Comparing methods with experiment: volume

Bi4Ge3O12 (I-43d). Calculations give 15.23 Å³/atom with DFT (PBEsol), 14.63 Å³/atom with DFT-LDA, 15.42 Å³/atom with r2SCAN meta-GGA, 15.7 Å³/atom with HSE06 hybrid DFT and 15.68 Å³/atom with PBE0. Experiment gives 15.22 Å³/atom (diffraction).

Ba2Si3O8 (P21/c). Calculations give 16.22 Å³/atom with rigid-ion Morse (force field), 15.58 Å³/atom with r2SCAN0, 15.84 Å³/atom with HSE06 hybrid DFT, 15.53 Å³/atom with DFT (PBEsol) and 15.75 Å³/atom with r2SCAN meta-GGA. Measurements give 15.64 Å³/atom (diffraction).

AlOCl (Pmmn). Calculations give 15.36 Å³/atom with r2SCAN meta-GGA, 17.23 Å³/atom with DFT (PBE), 16.73 Å³/atom with HSE06 hybrid DFT, 15.88 Å³/atom with DFT (PBEsol) and 14.17 Å³/atom with DFT-LDA. Experiment gives 16.71 Å³/atom (diffraction).

K2LiGaAs2 (Cmce). Calculations give 25.37 Å³/atom with MACE-MPA-0 (machine-learned potential), 24.24 Å³/atom with r2SCAN+rVV10, 24.73 Å³/atom with r2SCAN meta-GGA, 24.27 Å³/atom with DFT (PBEsol) and 24.93 Å³/atom with HSE06 hybrid DFT. Experiment gives 24.63 Å³/atom (diffraction).

C6H16Cl2N2O3 (P21). Calculations give 8.46 Å³/atom with r2SCAN+rVV10. Experiment gives 8.79 Å³/atom (293 K, diffraction) and 9.85 Å³/atom (100 K, diffraction).

K3Ga2(PO4)3 (Pna21). Calculations give 15.61 Å³/atom with r2SCAN meta-GGA. In the lab it is 15.47 Å³/atom (293 K, diffraction).

TaS2 (P63/mmc). Calculations give 21.32 Å³/atom with r2SCAN+rVV10, 22.57 Å³/atom with DFT (PBE), 17.83 Å³/atom with DFT-LDA and 20.51 Å³/atom with r2SCAN meta-GGA. Measurements give 19.18 Å³/atom (diffraction).

GdFe(CN)6·4H2O (Cmcm). Calculations give 12.02 Å³/atom with r2SCAN+rVV10. Experiment gives 12.37 Å³/atom (173 K, diffraction).

Sc2CrC3 (Pbam). Calculations give 11.13 Å³/atom with r2SCAN meta-GGA. Measurements give 11.17 Å³/atom (diffraction).

C12H13F3N2O5 (P1). Calculations give 9.02 Å³/atom with r2SCAN+rVV10. In the lab it is 9.79 Å³/atom (293 K, diffraction).

HgC2NH2I2 (P-1). Calculations give 21.35 Å³/atom with r2SCAN+rVV10. Measurements give 22.31 Å³/atom (293 K, diffraction) and 21.60 Å³/atom (100 K, diffraction).

BaNb2O6 (C2221). Calculations give 13.71 Å³/atom with r2SCANh, 13.8 Å³/atom with HSE06 hybrid DFT and 13.79 Å³/atom with r2SCAN meta-GGA. In the lab it is 13.76 Å³/atom (diffraction).